Ge$_{5}$Si in Imm2
functional: GGA-PBEsol
remark: doubtful
conduction-band effective mass: 0.12 mₑ

W$_{4}$S$_{7}$Te in P3m1, +1.5% axial strain in the [11-20] direction
functional: PBE+D3(BJ)
average volume per atom: 18 A^3/atom

BaTeSe in Fmmm, (010) biaxial strain, ε = -1%
functional: GGA-PBEsol
a-axis lattice constant: 8.699 Å
lattice parameter b: 9.614 Å
c: 9.644 Å
theoretical density: 5.664 g/cm^3
average nearest-neighbor distance: 2.866 Å
d$_{min}$(Te–first shell): 2.750 Å

Ga4SeS3 in P3m1, -0.8% biaxial strain in the (0001) plane
functional: PBE+D3(BJ)
lattice strain Δd/d$_{0}$ of the (0001) planes: 0.399 %

simple cubic tin
functional: PBE+D3(BJ)
remark: doubtful
density of electronic states g(E) within roughly 0.2 eV on either side of the Fermi level: 0.572 states/eV per atom
average Fermi velocity: 13.28 10⁵ m/s

B$_{3}$AlP$_{2}$Sb$_{2}$ in Amm2
functional: GGA-PBE
remark: without LO-TO splitting
ω$_{max}$(Γ): 627 cm⁻¹

TaC$_{2}$ in P6/mmm
functional: GGA-PBE
average volume per atom: 9 A^3/atom

AlGa$_{2}$P$_{2}$As in P3m1
functional: MACE-MPA-0+D3(BJ) (machine-learned potential)
c$_{44}$: 35.62 GPa
ν$_{VRH}$: 0.299
estimated Vickers hardness (empirical correlation): 6.188 GPa
longitudinal sound velocity v$_{l}$ (polycrystalline): 5.979 km s⁻¹
polycrystalline transverse sound velocity: 3.204 km s⁻¹
Debye temperature from elastic constants: 385.9 K

K4ZnAsP in #160, +3% strain applied along the [11-20] axis
functional: GGA-PBE
remark: doubtful
m$_{h}$* (harmonic average over directions): 2.166 mₑ

KNbO3 in Pm-3m
functional: SCAN
theoretical lowest direct band-gap energy E$_{dir}$: 2.744 eV

In$_{3}$Ag in I4/mmm, (001) biaxial strain, ε = -1%
functional: GGA-PBEsol
lattice strain Δd/d$_{0}$ of the (001) planes: 0.888 %

WTa in Cmme, +1% biaxial strain parallel to (100), zero out-of-plane strain
functional: GGA-PBEsol
density of electronic states g(E) within roughly 0.2 eV on either side of the Fermi level: 0.726 states/eV per atom
average Fermi velocity: 5.743 10⁵ m/s
strain energy: 5.654 meV/atom
average in-plane normal stress (+ tensile, − compressive): 5.508 GPa

diopside (CaMgSi2O6) in C2/c, +1% biaxial strain in the (001) plane
functional: GGA-PBEsol
conduction-band effective mass: 0.43 mₑ

BaCdF2Cl2 in R-3m, on the lattice of BaHgF2Cl2
functional: GGA-PBEsol
average nearest-neighbor distance: 2.433 Å

Ge$_{2}$SiN$_{4}$ in P2$_{1}$/m, (001) biaxial strain, ε = +1.5%
functional: PBE0@PBE
theoretical band gap: 4.9 eV

hexagonal diamond (carbon), -4.5% biaxial strain parallel to (10-10), zero out-of-plane strain
functional: GW (G0W0 from LDA)
theoretical lowest direct band-gap energy E$_{dir}$: 5.854 eV
experiment: unstrained C (diamond, Fd-3m): smallest direct gap = 7.0 eV (approximate, optical spectrum threshold)

PtIn2 in Fm-3m
functional: GGA-PBEsol
c$_{44}$: 32.15 GPa
ν$_{VRH}$: 0.372
longitudinal sound velocity v$_{l}$ (polycrystalline): 3.717 km s⁻¹
polycrystalline transverse sound velocity: 1.679 km s⁻¹
Debye temperature from elastic constants: 201.8 K

Ga3AlO6 in Cm, -2.4% biaxial strain in the (100) plane
functional: revPBE+D3(BJ)
theoretical lowest direct band-gap energy E$_{dir}$: 2.753 eV
experiment: Al0.5Ga1.5O3 (alloy, monoclinic beta, C2/m): band gap = 5.15 eV (film, XPS energy loss onset)

Nb$_{2}$CN in R-3m, +1.6% axial strain in the [0001] direction
functional: GGA-PBE
density of electronic states g(E) within roughly 0.2 eV on either side of the Fermi level: 0.316 states/eV per atom
average Fermi velocity: 7.201 10⁵ m/s
strain energy: 3.539 meV/atom
tension-positive uniaxial stress: 6.258 GPa

In$_{2}$ClBr in Amm2, lattice fixed to that of Li$_{2}$ClBr
functional: GGA-PBE
density of electronic states g(E) within roughly 0.2 eV on either side of the Fermi level: 0.194 states/eV per atom
average Fermi velocity: 4.201 10⁵ m/s

Hg$_{4}$SeTe$_{3}$ in R3m
functional: GGA-PBE
heat of formation: -0.2 eV per atom

antimony telluride in R-3m, (0001) biaxial strain, ε = -1%
functional: PBE+D3(BJ)
frequency of the lowest Γ-point optical mode (negative values denote imaginary frequencies): 52.04 cm⁻¹

SnSi3 in P-4m2, +0.75% uniaxial strain along [110]
functional: GGA-PBE
average volume per atom: 24 A^3/atom

ZrSnSe3Te, sheet, -1.5% biaxial strain in its plane
functional: GGA-PBEsol
average nearest-neighbor distance: 2.680 Å
separation of the outermost nuclei along the surface normal: 3.520 Å
d$_{min}$(Sn–first shell): 2.699 Å
longest Sn–X distance (X = first-shell neighbor): 2.913 Å